formula & symmetry & method & mean atomic volume [Å^3/atom] & expt. \\
\hline
Zr2C & R-3m & mBEEF & 17 & - \\
MgO (magnesium oxide) & R3m, #160 & DFT (PBEsol) & 12 & MgO (Fm-3m): volume = 9.35 Å³/atom (300 K, diffraction) \\